First-principles data

crystal, space group, system, method, result, measured
antiperovskite MgCo3C, -, (100) facet, RPBE, DFT (RPBE) adsorption energy for N* -1.29 eV, -
BaGa2SiS6, #1, -, QSGW with the vertex, bandgap E_g (QSGW + vertex) 4.67 eV; vertex-corrected QSGW direct band gap 4.79 eV, "BaGa2SiS6 (alloy, R3): band gap 3.75 eV"
Ba2PrRuO6, C2/m, -, r2SCAN+rVV10, energy separation to the next conduction band at the CBM 0.63 eV; minimum splitting between the top two valence bands near the VBM 0.18 eV; m_h* along the lightest direction 2.48 mₑ; highest hole effective mass in any crystal direction 4.99 mₑ; energy separation between the VBM and the opposite-spin valence band edge 0.00 eV; separation ΔE between the top valence band and the next lower band at the hole band edge 0.65 eV, -
LiRhPb2, #63, -, r2SCAN, volumetric mass density 10.01 g/cc; cohesive energy E_c 3.35 eV per atom; density of states at the Fermi level 0.53 per eV per atom, -
distorted infinite-layer CaFeO2, -, -, HSE06, V/N 12.8 A^3/atom, CaFeO2 (P4/mmm): volume 12.69 Å³/atom (diffraction)
Rb2Te3, #62, -, r2SCAN+rVV10, enthalpy of formation -0.87 eV per atom, -
spinel ZnGa2O4, -, -, r2SCANh, computed band gap 4.22 eV, -
LaPdIn, #189, -, r2SCAN, incompressibility 80 GPa, -
Na2MgSiO4, #7, -, r2SCAN, modulus of rigidity (G) 38 GPa; modulus of elasticity in tension 98 GPa, -
Sr2Zn3Ge, #25, -, r2SCAN+rVV10, V/N 24.6 A^3/atom, -
Sc2InN, P63/mmc, interstitial He, r2SCAN, binding energy E_b of one inserted He atom -2.05 eV; effective volume of one added helium atom 5.2 Å^3; change in total magnetization of the cell upon insertion of one He atom 0.00 μ_B, -
PtGe64, #166, -, r2SCAN, volumetric mass density 5.43 g/cc; energy relative to the most stable decomposition products 40 meV per atom; cohesive energy E_c 3.88 eV per atom, -
AgHg2GaTe4, #121, (001) facet, r2SCAN+rVV10, E_vac − E_VBM 5.25 eV, -
LuAg16Al8B7S32, #82, -, B3LYP, computed energy gap including spin-orbit interaction 3.16 eV; volumetric mass density 4.14 g/cc; energy relative to the most stable decomposition products 97 meV per atom, -
Au(SeO3)Br, #2, -, r2SCAN+rVV10, depth of the hole polaron level 0.58 eV; hole self-trapping energy 0.08 eV, -
Ta2N, P-31m, dilute Hf solute, r2SCAN, E_sol(Hf) -1.07 eV; enthalpy of solution of Hf at saturation 0.06 eV; ΔV_rel(Hf) 2.3 Å^3, -